Calculated properties

Formula	Space group	Case	Functional	Result	lab value
NiCr2O4	Fd-3m	-	PBE0	mean atomic volume 10.2 Å3/atom	volume = 10.24 Å³/atom (302 K, diffraction)
cubic lithium iodide	-	on the r2SCAN+rVV10 structure	r2SCAN+rVV10 with independent particles and r2SCAN+rVV10's gap, at 589 nm	refractive index (RI) 2.11; birefringence δ 0.000	refractive index = 1.955 (at 589.3 nm)